Calculations on Heusler Fe2SnTi with r2SCAN yield a computed band gap of 0.38 eV.
When OSn (P4/nmm) is measured, the band gap is 0.7 eV (indirect, optical absorption). Calculations on OSn (Pmn2_1) with PBE0@PBE yield a computed band gap of 2.65 eV.
With PBE0@PBE, we obtain for the (11-20) ordered Ga0.5Al0.5BN2 surface (P3m1) (7.2 Å film) a computed band gap of 4.06 eV.
Calculations on the (110) surface of half-Heusler TiCoSb (F-43m) (12.5 Å film) with r2SCAN yield a computed band gap of 0.35 eV.
With PBE, we obtain for ordered Nb0.25Ta0.75O2 (P2/m) a computed band gap of 0.00 eV.
When CdO3Sn (R-3) is measured, the band gap is 3.07 eV (ilmenite). With r2SCAN, we obtain for rhombohedral CdO3Sn a computed band gap of 1.75 eV.
With r2SCAN, we obtain for ordered Sn0.25Ge0.5Si0.25O2 (Pm) a computed band gap of 2.66 eV.
Calculations on O5SnW (Pm) with WC yield a computed band gap of 0.41 eV.
Experiment gives GeS0.5Se0.5 (alloy, Pnma) a band gap of 1.28 eV (optical absorption). With LDA, we obtain for ordered GeS0.5Se0.5 (P2_1/m) a computed band gap of 0.88 eV.
When O2Si (P3221) is measured, the band gap is 9.0 eV (quartz, approximate). Calculations on alpha-quartz O2Si (P3_221) with SCAN yield a computed band gap of 6.45 eV.
When bulk Y (α, P63/mmc) is measured, the band gap is 0 eV (a metal, no gap). Calculations on the (0001) surface of hcp Y (P63/mmc) (13.9 Å film) with PBEsol yield a computed band gap of 0.00 eV.
Calculations on the (010) ordered Ga0.2Al0.8As surface (Cm) (4.0 Å film) with PBEsol yield a computed band gap of 1.78 eV.
Calculations on the (010) TaW surface (Cmmm) (13.7 Å film) with PBEsol yield a computed band gap of 0.00 eV.
With HSE06@PBE, we obtain for a 2D sheet of SeTeW (P-3m1) (4 layers) a computed band gap of 1.16 eV.
In the lab, bulk CdCl2 (phase not stated) shows a band gap of 6.7 eV (35 K, approximate, onset of interband transition above exciton peak, reflectance). With PBE0@PBE, we obtain for a 2D sheet of CdCl2 (P-4m2) (5 layers) (remark: doubtful: the cell may not be fully relaxed) a computed band gap of 5.21 eV.
With PBE, we obtain for ordered Hg2Sn0.5Ge0.5Se4 (C2) a computed band gap of 0.32 eV.